Computed values

| formula | space group | system | experiment | method | remark | result |
|---|---|---|---|---|---|---|
| low cristobalite (silica) | - | antimony at the silicon position, doped with 25% antimony | undoped SiO2 (phase not stated): band gap 9.0 eV (300 K) | GGA-PBEsol | - | theoretical widest band gap in the vicinity of the Fermi level 3.209 eV; theoretical electronic gap between occupied and empty levels 0.307 eV |
| Na3SbO3 | I-43m | - | - | HSE06@PBE | - | theoretical widest band gap in the vicinity of the Fermi level 4.069 eV; theoretical electronic gap between occupied and empty levels 4.069 eV |
| ordered Ge0.25Si0.75O2 | Pmmm | gallium at the silicon position (site 2 of 3), 1 of 12 replaced | - | DFT-LDA | - | theoretical widest band gap in the vicinity of the Fermi level 3.621 eV; theoretical electronic gap between occupied and empty levels 0.000 eV |
| tetragonal zirconium oxysulfide | - | arsenic at the sulfur position, 1 of 8 replaced | - | r2SCAN meta-GGA | doubtful: the moment doesn't fit the electron count, so bands are partly filled on this k-mesh | theoretical widest band gap in the vicinity of the Fermi level 0.602 eV; theoretical electronic gap between occupied and empty levels 0.000 eV |
| AlGaO3 | R32 | neutral aluminum vacancy, 40-atom simulation cell | AlGaO3 (alloy, R-3c): band gap 6.45 eV (film, XPS energy-loss onset) | GGA-PBE | - | theoretical widest band gap in the vicinity of the Fermi level 3.746 eV; theoretical electronic gap between occupied and empty levels 0.000 eV |
| CdB2ZrO6 | R-3 | germanium at the boron position, 1 of 8 replaced | - | PBE0@PBE | - | theoretical widest band gap in the vicinity of the Fermi level 2.570 eV; theoretical electronic gap between occupied and empty levels 2.332 eV; net spin magnetic moment per cell 1 μB; maximum local spin moment 0.213 μB |
| BiSnSbTe4 | R3m | - | - | HSE06 hybrid DFT | - | theoretical widest band gap in the vicinity of the Fermi level 0.490 eV; theoretical electronic gap between occupied and empty levels 0.490 eV |
| ordered AlSe0.75S0.25 | P3m1 | - | - | HSE06@PBE | - | theoretical widest band gap in the vicinity of the Fermi level 1.829 eV; theoretical electronic gap between occupied and empty levels 1.829 eV |